Simulation summary

[DFT-HSE06] tetragonal ordered ZrIn₀.₅Al₀.₅ (P4/mmm, #123), +0.5% (100) biaxial strain (remark: without LO-TO splitting): ω_max(Γ) = 300 cm⁻¹
[SG4] Zn2InGa (P4/mmm) (remark: doubtful): mean carrier speed at the Fermi energy = 11.20 10⁵ m/s
[DFT-HSE06] triclinic Hg₃Cd₃S₂Se₄ (P1, #1): conduction-band effective mass = 0.07 mₑ
[DFT-PBEsol] trigonal yttrium scandium gold germanide YScAu₂Ge₂ (P3m1, #156), -0.8% (0001) biaxial strain (remark: without LO-TO splitting): ω_max(Γ) = 235 cm⁻¹
[DFT-HSE06] hafnon (HfSiO₄): average volume per atom = 10.7 Å³/atom [lab value: volume = 10.73 Å³/atom (diffraction)]
[DFT-r2SCAN] TiIrCoIn (F-43m): crystal density = 11.38 g/cm³, mean nearest-neighbor separation = 2.697 Å, a-axis length = 6.228 Å, average nearest-neighbor distance at the 8-coordinate Ti site = 2.697 Å
[PET-OMat-S (machine-learned potential)] cubic yttrium aluminum fluoride YAlF₆ (Fm3̄m, #225), -1.5% (001) biaxial strain: E_strain = 6.091 meV per atom, mean in-plane normal stress in the tension-positive convention = -4.202 GPa
[WC] tetragonal Sr₂NaLaIr intermetallic (P4/mmm, #123), in the Sr₂CaLaIr lattice: near-Fermi-level density of states (DOS, window half-width ≈ 0.2 eV) = 0.612 states/eV per atom